Crystal; Symmetry; System; Method; Remark; Result; measured
CdSnO3 (cadmium metastannate); #12; (100)-oriented surface, d_slab = 5.8 Å; HSE06@PBE; -; E_vac − E_VBM 8.3 eV; -
InGaNSb; #156; -; PBE+D4; -; density of electronic states g(E) within roughly 0.2 eV on either side of the Fermi level 0.213 states/eV per atom; -
K8LiAlP4; #12; -; PBEsol; doubtful: it includes the strain energy of another functional's geometry; ΔEf -0.3 eV per atom; -
HfZr2TiSi4; #6; neutral vacant titanium site, 32-atom supercell, referenced to the pure elements; r2SCAN; -; formation energy E_f 3.4 eV; -
ordered W0.5Mo0.5S2; #8; atomically thin sheet, 2L; LDA; doubtful; E_vac − E_VBM 5.4 eV; -
Na2ZnGeO4(010); #20; d_slab = 7.7 Å; PBEsol; -; theoretical band gap 2.4 eV; -
L12 ScIn3; #221; -; PBE; doubtful; "density of electronic states g(E) within roughly 0.2 eV on either side of the Fermi level 0.512 states/eV per atom; average band velocity magnitude at EF 5.760 10⁵ m/s"; -
α-alane (AlH3); -; -; PBE0@PBE; -; theoretical minimum direct band gap 4.070 eV; optical gap 3.72 eV (powder, UV-vis diffuse reflectance absorption edge)